Simulation summary

According to TASK, neutral interstitial copper (Cu_i) in ClO3ScSr2 (P4/nmm, tetragonal) (28-site supercell) has a net magnetic moment of the simulation cell (spin only) of 0.986 μB and a maximum site-projected spin moment of 0.269 μB.
At the DFT-r2SCAN level, Ga6P5Sb (Cm, monoclinic) shows a ΔE_f of -0.30 eV per atom.
At the DFT-r2SCAN level, germanium at the aluminum position (Ge_Al) in AlC2Ta (P3m1, trigonal) (1 in every 9 substituted) shows a ΔE_sub of 2.21 eV.
According to SOGGA, the Bi2IrSc4(100) surface (I4/mcm, tetragonal) (11.0 Å thick layer) (remark: doubtful: it includes the strain energy of another functional's geometry) has a specific surface energy of 1.26 J m-2.
According to DFT-r2SCAN, a neutral O vacancy in Ra2FeTaO6 (Fm-3m) (40-atom cell) (remark: not the ground state) has an average outward displacement of the defect's nearest neighbors of 0.064 angstrom and a largest displacement magnitude among host-lattice atoms of 0.165 angstrom.
According to r²SCAN+D3(BJ)-ATM, copper at the silver position (Cu_Ag) in Ag2LaPd4 (I4/mmm, tetragonal) (1 in every 8 substituted) has a ΔE_sub of 0.10 eV.
At the DFT-r2SCAN level, the AuCuPt4(110) surface (P4/mmm, tetragonal) (7.8 Å thick layer) shows a workfunction of 5.49 eV.
According to N12, Ca substituting for Y (8-fold site) in Y5Ge3 (P63/mcm) (1 in 20) has a density of electronic states g(E) within roughly 0.4 eV on either side of the Fermi level of 0.632 states/eV per atom.
According to DFT-PBEsol, the Ge3Y(110) surface (Cmcm, orthorhombic) (7.8 Å thick layer) has a density of electronic states g(E) within roughly 0.2 eV on either side of the Fermi level of 0.555 states/eV per atom.
According to HSE03, a neutral S vacancy (5-fold site) in Ge6S3SeTe2 (P1) (24-atom cell) has a calculated widest DOS gap near the Fermi level E_F of 0.347 eV and a calculated energy gap between occupied and unoccupied states of 0.347 eV.
According to optPBE-vdW, AgMo6 (Fmmm, orthorhombic) has a density of electronic states g(E) within roughly 0.2 eV on either side of the Fermi level of 0.640 states/eV per atom.
At the r²SCAN+rVV10 level, Al3FeSi2Y3 (P-62m, hexagonal) shows a density of electronic states g(E) within roughly 0.4 eV on either side of the Fermi level of 0.443 states/eV per atom.
According to MACE-MPA-0 (machine-learned potential), MgHgSe2 (Cm) has a bulk modulus B_0 of 41 GPa.
At the DFT-HSE06 level, a neutral N vacancy (next to 3 Si) in GeSi5N8 (I-4) (28-atom cell) shows an average outward displacement of the defect's nearest neighbors of -0.042 angstrom and a largest displacement magnitude among host-lattice atoms of 0.169 angstrom.
According to DFT-r2SCAN, nickel at the platinum position (Ni_Pt) in L12-ordered CoPt3 (1 in every 24 substituted) has a density of electronic states g(E) within roughly 0.4 eV on either side of the Fermi level of 0.780 states/eV per atom, a spin polarisation in the vicinity of the Fermi level of -23.51 % and a maximum site-projected spin moment of 2.262 μB.
At the optPBE-vdW level, a neutral Pd-on-Co antisite in CaCoPdGe2 (I-4m2) (25-atom cell) shows a density of electronic states g(E) within roughly 0.4 eV on either side of the Fermi level of 0.614 states/eV per atom, a spin polarisation in the vicinity of the Fermi level of -4.06 %, a net magnetic moment of the simulation cell (spin only) of 3.342 μB and a maximum site-projected spin moment of 0.736 μB.
According to MACE-MPA-0 (machine-learned potential), Al6Cu3Mn (P3m1, trigonal) has an average volume per atom of 14.8 Å^3/atom.
According to HSE06+D3, a sheet of AgCl3Co (Cmc21, orthorhombic) (2 layers thick) (remark: not the ground state) has an electron affinity of 4.18 eV.
At the vdW-DF-cx level, a (100) film of IrNi4 (≈8-Å-thick layer, film plane {310} in the underlying cubic frame) shows a density of electronic states g(E) within roughly 0.2 eV on either side of the Fermi level of 1.721 states/eV per atom, a spin polarisation in the vicinity of the Fermi level of -22.79 % and a maximum site-projected spin moment of 0.700 μB.
At the r²SCAN50 level, BaGeN2 (I-42d, tetragonal) shows a strong optical absorption onset E_onset at 10 μm⁻¹ of 7.085 eV, a R at 589 nm of 12.50 %, an optical constant n at 589 nm of 2.094, an extinction coefficient at 589 nm of 0.000, an optical constant n at 193 nm of 2.570 and an extinction coefficient at 193 nm of 0.000.
In experiments on WO3 (P4/ncc), a = 5.288, c = 7.863 Å (diffraction). At the DFT-PBEsol level, tetragonal tungstic oxide (P4/ncc, tetragonal) shows a cell parameter a of 5.337 angstrom and a c lattice constant of 7.828 angstrom.
According to BEEF-vdW, the (010) surface of Pt6Ni5P (Immm) (10.4 Å film) has a density of electronic states g(E) within roughly 0.2 eV on either side of the Fermi level of 1.382 states/eV per atom, a spin polarisation in the vicinity of the Fermi level of -60.13 % and a maximum site-projected spin moment of 0.797 μB.
At the optPBE-vdW level, the (100) surface of Ag2AlBO4 (I-4) (7.2 Å film) (remark: doubtful: it includes the strain energy of another functional's geometry) shows a specific surface energy of 1.47 J m-2.
According to DFT-PBEsol, AlCo3Mn2 (Cmmm, orthorhombic) has a lowest zone-center optical phonon frequency (negative if imaginary) of 146.8 cm^-1.